DFT results

Crystal	Symmetry	lab value	Functional	Independent-particle birefringence Δn in the long-wavelength limit	Zero-frequency IPA refractive index n(0)
trigonal Ca1 Li4 Sn4 Te7	P3m1, trigonal	-	r2SCAN+rVV10 with independent particles and HSE06's gap, at long wavelengths	0.311	4.28
NaHS	R3m	-	r2SCAN with independent particles and r2SCAN's gap, at long wavelengths	0.014	1.84
rhombohedral As1 Ca3 Sb1	R-3, rhombohedral	-	r2SCAN with independent particles and r2SCAN's gap, at long wavelengths	0.054	2.75
CaLa2GeCl4	R-3m	-	r2SCAN+rVV10 with independent particles and G0W0's gap, at long wavelengths	0.706	2.90
tetragonal Al1 Ga3 Sb4	I-42m, tetragonal	-	r2SCAN+rVV10 with independent particles and HSE06's gap, at long wavelengths	0.001	3.54
orthorhombic germanium(II) telluride (GeTe)	Cmc2_1, orthorhombic	GeTe (R3m): refractive index 6 (polycrystal, 298 K, zero-frequency limit, electronic part only)	r2SCAN+rVV10 with independent particles and HSE06's gap, at long wavelengths	0.992	4.30
orthorhombic Ge1 Hg2 O4	Fddd, orthorhombic	-	r2SCAN with independent particles and HSE06's gap, at long wavelengths	0.183	2.07
chalcopyrite CdGeP2	I-42d	size of the birefringence 0.0551 (at 850 nm, optically positive, prism), refractive index 3.15 (chalcopyrite, at 10600 nm)	r2SCAN+rVV10 with independent particles and HSE06's gap, at long wavelengths	0.005	3.18
orthorhombic Cu1 Na1 S1	Cmcm, orthorhombic	-	r2SCAN+rVV10 with independent particles and HSE06's gap, at long wavelengths	0.858	2.32
hexagonal Cu1 K1 S1	P6_3/mmc, hexagonal	-	r2SCAN+rVV10 with independent particles and HSE06's gap, at long wavelengths	0.387	2.27
hexagonal As1 Br1 Hg3 Se4	P6_3mc, hexagonal	-	r2SCAN+rVV10 with independent particles and HSE06's gap, at long wavelengths	0.350	2.84